Q: What does MS2 give for rock-salt PbS?
A: The calculated E_g is 0.5 eV.
In the lab, it shows a band gap of 0.4 eV (298 K).

Q: What does r2SCAN+rVV10 give for 1T-TiSe2 (pressure: 4.5 GPa)?
A: The calculated E_g is 0.0 eV.
Measurements on TiSe2 (1T, normal state (1x1x1), P-3m1) at ambient pressure find a band gap of 0.08 eV (300 K, ARPES).

Q: What does r2SCAN give for GeSSe (P3m1)?
A: The calculated E_g is 0.2 eV.

Task: estimate the mBJ result for RbCuMnS2 (I-4m2) (ε_biax = -3% in the (001) plane).
Answer: calculated E_g 1.2 eV

Q: What does r2SCAN give for InGaNAs (R3m) (+2.4% biaxial strain in the (0001) plane, other dimensions held)?
A: The calculated E_g is 0.0 eV.

Q: What does HSE06@PBE give for InGa2AlP4 (Amm2)?
A: The calculated E_g is 1.9 eV.

Q: What does HSE06@PBE give for MgZnIn4O8 (F-43m)?
A: The calculated E_g is 3.1 eV.

Q: What does LAK give for La2NiZnSb4 (P-4m2) (pressure: 4 GPa)?
A: The calculated E_g is 0.0 eV.

Task: estimate the LDA result for MnP-type PtGe ([001], [010] shear strain component = +6.75%).
Answer: calculated E_g 0.0 eV
Measurements on unstrained PtGe (B31, Pnma) find a band gap of 0 eV (a metal, no gap).

Q: What does HSE06 give for SnGeSi2O8 (Immm) ([001], [100] shear strain component = +1.5%)?
A: The calculated E_g is 4.4 eV.

Q: What does PBE give for NaAgSc2S4 (C2/m) (pressure: 1 GPa)?
A: The calculated E_g is 1.2 eV.

Task: estimate the PBE0 result for HfTiO4 (P-4m2) (in the HfZrO4 lattice).
Answer: calculated E_g 4.3 eV
Experiment gives HfTiO4 (orthorhombic, Pbcn) an optical gap of 3.42 eV (nanostructure, nanocrystalline sputtered film, allowed indirect transition, optical transmission).

Q: What does PBE give for MnCu3 (Cmmm) (remark: not the ground state)?
A: The calculated E_g is 0.0 eV.

Task: estimate the PBEsol result for spinel Ge3N4 (+1.5% biaxial strain in (001), no Poisson relaxation).
Answer: calculated E_g 1.8 eV

Q: What does r2SCAN give for BaSrRu2O6 (Imm2) (ε_biax = +2% in the (001) plane)?
A: The calculated E_g is 0.0 eV.

Task: estimate the LDA (VWN) result for SnO (Pmn21).
Answer: calculated E_g 1.4 eV
In the lab, SnO (P4/nmm) shows a band gap of 0.7 eV (indirect, approximate).

Task: estimate the LDA result for GaB3As2Sb2 (P3m1) (pressure: 4 GPa).
Answer: calculated E_g 0.0 eV

Task: estimate the PBE result for MgAgAs-type HfNiSn (under uniaxial strain of -4.5% in the [111] direction, other dimensions fixed) (remark: doubtful: the gap is so narrow that the bands may be crossed or inverted).
Answer: calculated E_g 0.1 eV
In the lab, HfNiSn (F-43m) shows a band gap of 0.49 eV (roughly, above 200 K, from the activation of conduction, on a single crystal).

Task: estimate the HSE06 result for NaCl-type BaO.
Answer: calculated E_g 3.4 eV
Experimentally, it has a band gap of 4.0 eV (rocksalt).

Q: What does optB88-vdW give for ZnAl2SiO6 (P-3m1)?
A: The calculated E_g is 0.6 eV.

Task: estimate the HSE03 result for AgCrHfS4 (P2/m) (uniaxially strained by +0.8% along [100]).
Answer: calculated E_g 1.0 eV

Q: What does PBE+D3(BJ) give for Al4Te2SeS (P3m1)?
A: The calculated E_g is 1.0 eV.

Task: estimate the RPBE result for PdPtSi2 (Pmc21).
Answer: calculated E_g 0.0 eV

Task: estimate the GW (G0W0@PBE) result for InGaP2 (P3m1) ([11-20], [1-100] shear strain component = +3%).
Answer: calculated E_g 1.3 eV
Measurements on unstrained InGaP2 (alloy, F-43m) find a band gap of 1.9 eV (295 K).

Q: What does r2SCAN give for LuHg (Pm-3m) (on the lattice of LuAu)?
A: The calculated E_g is 0.0 eV.

Q: What does LDA give for a sheet of Al2TeSe (both in-plane lattice constants changed by -1%)?
A: The calculated E_g is 1.7 eV.

Task: estimate the r2SCANh result for MgZnO2 (C2/m).
Answer: calculated E_g 3.9 eV
In the lab, MgZnO2 (alloy, P63mc) shows a band gap of 4.5 eV (film).

Q: What does PBE give for Sc2InGaS6 (Cm)?
A: The calculated E_g is 1.5 eV.

Q: What does vdW-DF-C09 give for RuO4 (C2/c) (pressure: 8 GPa)?
A: The calculated E_g is 1.8 eV.

Task: estimate the HSE06 result for cubic GaN.
Answer: calculated E_g 3.0 eV
Experimentally, it has a band gap of 3.3 eV (cubic).

Task: estimate the HSE06 result for Si4Ge3Sn (Pm) (ε_biax = +2% in the (001) plane) (remark: doubtful: the step to a band edge, which was taken from another method's bands, may not hold here).
Answer: calculated E_g 0.6 eV

Q: What does GLLB-SC give for tetragonal perovskite BaTiO3?
A: The calculated E_g is 3.9 eV.
When it is measured, the band gap is 3.3 eV (perovskite, approximate).